[vdW-DF-cx] Mg-Ta-Os compound MgTaOs2 [P4/mmm, tetragonal]: average volume per atom = 15.4 Å^3/atom
[DFT-r2SCAN] Pd-Ni compound PdNi4 [I4/mmm, tetragonal]: average volume per atom = 11.5 Å^3/atom
[DFT-PBEsol] Ca-Nb-Ir-Al compound CaNbIr2Al [F222, orthorhombic]: average volume per atom = 18.9 Å^3/atom
[rev-vdW-DF2] cobalt dicyanamide [P42/mnm, tetragonal] (remark: doubtful): average volume per atom = 13.9 Å^3/atom; vs experiment: CoC4N6 (Pnnm): volume = 14.16 Å³/atom (123 K, diffraction)
[MACE-MPA-0 (machine-learned potential)] gold copper germanide Au2Cu8Ge [C2/m, monoclinic]: average volume per atom = 14.3 Å^3/atom
[MEAM (force field)] Mn-Fe-Co compound MnFe2Co [Pmm2, orthorhombic]: average volume per atom = 11.6 Å^3/atom
[DFT-PBEsol] Pd3InSn2 [Cmcm]: average volume per atom = 19.8 Å^3/atom
[DFT-r2SCAN] lanthanum nickel indium germanide La3NiIn3Ge2 [P-62m, hexagonal]: average volume per atom = 24.4 Å^3/atom